DFT results

- tetragonal SrTiO₃, -2% biaxial strain in the (001) plane: GGA-PBE (remark: without LO-TO splitting) highest optical phonon frequency at Γ 816 cm⁻¹; vs experiment: unstrained SrTiO3 (cubic perovskite, Pm-3m): highest zone-centre phonon = 544 cm⁻¹ (single crystal, 300 K, infrared ellipsometry)
- ordered Ge₀.₁₂₅Si₀.₈₇₅ (Cm, no. 8), at 1 GPa: PET-MAD-S 1.6 (machine-learned potential) (remark: without LO-TO splitting) highest optical phonon frequency at Γ 510 cm⁻¹
- CoRu3Si8 (Pm-3m): SevenNet-l3i5 (machine-learned potential) (remark: without LO-TO splitting) highest optical phonon frequency at Γ 368 cm⁻¹
- Re₂MoO₉ (P4/mmm, no. 123): PET-OMat-S (machine-learned potential) (remark: without LO-TO splitting) highest optical phonon frequency at Γ 747 cm⁻¹
- InCuAl₂O₄ (P-6m2, no. 187): LDA (remark: without LO-TO splitting) highest optical phonon frequency at Γ 817 cm⁻¹
- MoS₂, 2D form: MS2 (remark: without LO-TO splitting) highest optical phonon frequency at Γ 480 cm⁻¹
- ordered Sc₀.₅Al₀.₅N (P4/mmm, no. 123), +1% biaxial strain in the (001) plane: GGA-PBE (remark: without LO-TO splitting) highest optical phonon frequency at Γ 623 cm⁻¹
- ordered CdTe₀.₇₅Se₀.₂₅ (P-43m, no. 215), +3% biaxial strain in the (111) plane, other dimensions held: Stillinger-Weber (force field) (remark: without LO-TO splitting) highest optical phonon frequency at Γ 217 cm⁻¹
- TlGaSeTe (P-6m2, no. 187): PET-OMat-S+D3(BJ) (machine-learned potential) (remark: without LO-TO splitting) highest optical phonon frequency at Γ 271 cm⁻¹
- SrHF (F-43m): GGA-PBEsol (remark: without LO-TO splitting) highest optical phonon frequency at Γ 830 cm⁻¹
- In₂GaB₂P₅ (R3m, no. 160): PET-OMat-S (machine-learned potential) (remark: without LO-TO splitting) highest optical phonon frequency at Γ 711 cm⁻¹
- zinc-blende SiC, -1% uniaxial strain along [001]: PBE+D3(BJ) (remark: without LO-TO splitting) highest optical phonon frequency at Γ 800 cm⁻¹; vs experiment: unstrained SiC (3C (zinc blende), F-43m): highest zone-centre phonon = 797.5 cm⁻¹ (292 K, FTIR reflectance)
- alpha-LiAlO₂, +1% biaxial strain in the (11-20) plane, other dimensions held: LDA (remark: without LO-TO splitting) highest optical phonon frequency at Γ 719 cm⁻¹
- ordered Al₀.₅Ga₀.₅Bi (P4/mmm, no. 123): GGA-PBEsol (remark: without LO-TO splitting) highest optical phonon frequency at Γ 145 cm⁻¹
- MoSSe (P-3m1, no. 164), -3% biaxial strain in the (0001) plane: GFN1-xTB (tight binding) (remark: doubtful: it relaxed to a cell whose proportions differ from the given one's by over 8%; without LO-TO splitting) highest optical phonon frequency at Γ 382 cm⁻¹; vs experiment: MoSSe (Janus 2H-type monolayer, P3m1): highest zone-centre phonon = 444 cm⁻¹ (monolayer, 10 K, Raman)
- ordered CdTe₀.₂₅S₀.₇₅ (P-43m, no. 215), +2.4% uniaxial strain along [111]: r²SCAN (remark: without LO-TO splitting) highest optical phonon frequency at Γ 264 cm⁻¹